Simulation summary

- Hg2Cd2Se3Te (Pm), (100)-plane biaxial strain: -1.5%: Stillinger-Weber (force field) strain energy per atom 3.827 meV/atom, average in-plane normal stress (+ tensile, − compressive) -1.411 GPa
- SrClI (P4/nmm): r2SCAN+D3(BJ) frequency of the lowest Γ-point optical mode (negative values denote imaginary frequencies) 60.75 cm^-1, relative permittivity ε_r (electronic contribution, averaged over directions) 3.692, mean long-wavelength refractive index 1.921, birefringence (n_e − n_o) -0.010
- BaZnSi3 (I4mm), in the BaZnAl3 lattice: DFT (PBEsol) density of states within about 0.2 eV of the Fermi energy 0.444 states/eV per atom, direction-averaged ω_p 5.646 eV, in-plane Drude plasma frequency 6.718 eV, ρ_0λ averaged over transport directions 13.32 10⁻¹⁶ Ω m², resistivity–mean free path product in the basal plane 9.695 10⁻¹⁶ Ω m²
- Sc3VO6 (R3): DFT (PBEsol) ΔE_mix vs. R-3c V2O3 and R-3c Sc2O3 55.30 meV/atom, Poisson's ratio (Voigt–Reuss–Hill average) 0.328, polycrystalline longitudinal sound velocity 8.362 km s⁻¹, shear sound speed (polycrystalline) 4.234 km s⁻¹, θ_D^el 634.5 K
- Mo2SiGe (P2/m): HSE06 hybrid DFT density of states within about 0.2 eV of the Fermi energy 0.619 states/eV per atom, average v_F 6.342 10⁵ m/s
- PtSe2 (Fd-3m): AM05 V/N 23.5 Å3/atom; vs observed: PtSe2 (P-3m1): volume 20.18 Å³/atom (diffraction)
- BaSnTe2 (R-3m): DFT (PBEsol) (remark: doubtful) relative permittivity ε_r (electronic contribution, averaged over directions) 11.68, κ_l,avg (300 K) 1.800 W/(m·K), κ_lat ⊥ c at 300 K 1.631 W/(m·K), c-axis lattice thermal conductivity at 300 K 2.140 W/(m·K), average lattice thermal conductivity of the isotopically pure crystal at 300 K 1.811 W/(m·K), mean long-wavelength refractive index 3.417
- Mg2NiAg (Fm-3m), in the Mg2PtAg lattice: DFT (PBEsol) density of states within about 0.2 eV of the Fermi energy 0.446 states/eV per atom, average v_F 7.742 10⁵ m/s, maximum spin magnetic moment on a single atom 0.000 μB